First-principles data

According to vdW-DF-cx, RuNiAl₂ (Pmmm) (P4/mmm order with 33% unlike pairs) has an atomic volume of 12.6 A^3/atom.
According to PBE, bcc indium metal (started as bcc) has an atomic volume of 27.3 A^3/atom. When In (I4/mmm) is measured, the volume is 26.02 Å³/atom (diffraction).
According to PET-MAD-S 1.6 (machine-learned potential), TaSi₇C₈ (R3m) (+2.4% uniaxial strain along [0001]) has an atomic volume of 11.0 A^3/atom.
According to PBE, In3GaTe2Se2 (F222) has an atomic volume of 30.4 A^3/atom.
According to PET-OMAD-S (machine-learned potential), InGa₂N₃ (Cm) (-2% biaxial strain in the (001) plane) has an atomic volume of 12.4 A^3/atom.
According to PBE, Hf₃TiO₈ (I-42m) has an atomic volume of 10.9 A^3/atom.
At the CHGNet 0.3.0 (machine-learned potential) level, CsAgF₃ (I4/mcm) (+2.4% biaxial strain in the (001) plane) shows an atomic volume of 20.2 A^3/atom. Experimentally, unstrained CsAgF3 (I4/mcm) has a volume of 17.94 Å³/atom (diffraction).
According to PET-MAD-S 1.6 (machine-learned potential), Li₂AgHF₂ (P-3m1) (-3% biaxial strain in the (0001) plane) has an atomic volume of 9.6 A^3/atom.
At the MS2 level, rock-salt InN (Fm-3m) shows an atomic volume of 12.5 A^3/atom. Experimentally, InN (P63mc) has a volume of 15.39 Å³/atom (diffraction).
At the PBEsol level, BaCaHf₂O₆ (P4/mmm) (at 3 GPa) shows an atomic volume of 13.7 A^3/atom.
At the PBE+D3(BJ) level, LaYGeI₂ (R3m) shows an atomic volume of 34.0 A^3/atom.
According to r2SCAN, lepidocrocite (HFeO2) (Cmcm) (at 2.5 GPa) (remark: not the ground state; doubtful: the cell's symmetry or starting geometry may have kept it from a lower structure) has an atomic volume of 8.6 A^3/atom. When HFeO2 (Cmcm) at ambient pressure is measured, the volume is 9.26 Å³/atom (diffraction).
At the PET-MAD-S 1.6 (machine-learned potential) level, Sr₂Sn₂O₅Te (I422) (at 2 GPa) shows an atomic volume of 16.3 A^3/atom.
At the PET-OMat-S (machine-learned potential) level, PdNi₃Si₄ (Pm) shows an atomic volume of 12.9 A^3/atom.
At the PBEsol level, 2H-metallic silver (started as hcp) shows an atomic volume of 16.7 A^3/atom. Experiment gives it a volume of 17.81 Å³/atom (diffraction).
According to PET-OMat-S (machine-learned potential), magnesium metastannate (R32) (-1.2% uniaxial strain along [11-20]) has an atomic volume of 11.6 A^3/atom.
At the PET-OMat-S (machine-learned potential) level, Fe₄Co₃Mn (Im-3m) shows an atomic volume of 11.3 A^3/atom.
At the PET-OMAD-S (machine-learned potential) level, HfZr (P-6m2) shows an atomic volume of 22.1 A^3/atom.
According to PET-OMat-S (machine-learned potential), W₃MoO₁₂ (I4mm) (+2% uniaxial strain along [110]) has an atomic volume of 14.4 A^3/atom.
According to LDA, Sc2YInO6 (R3) (+1.5% biaxial strain in the (0001) plane) has an atomic volume of 12.2 A^3/atom.
At the SevenNet-0+D3(BJ) (machine-learned potential) level, gamma-Li3AsO4 (Pnma) (-1.5% biaxial strain in the (001) plane) shows an atomic volume of 10.6 A^3/atom.
At the PBE level, MgCd₂CoO₄ (P3m1) (remark: not the ground state) shows an atomic volume of 14.3 A^3/atom.
According to r2SCAN, Si₄GeCSn₂ (Cm) (+1.5% biaxial strain in the (001) plane) has an atomic volume of 21.2 A^3/atom.
According to PET-OMAD-S (machine-learned potential), Li2CdSiTe4 (I-4) has an atomic volume of 30.2 A^3/atom.